First-principles data

PdAs2 (space group I4/mmm), freestanding sheet, 1-layer by rev-vdW-DF2 → work function φ 4.59 eV
rutile (TiO2) by DFT-r2SCAN → formation energy per atom -3.32 eV atom⁻¹; vs expt.: formation enthalpy = -943.9 kJ/mol (298 K, CODATA review of thermochemical data)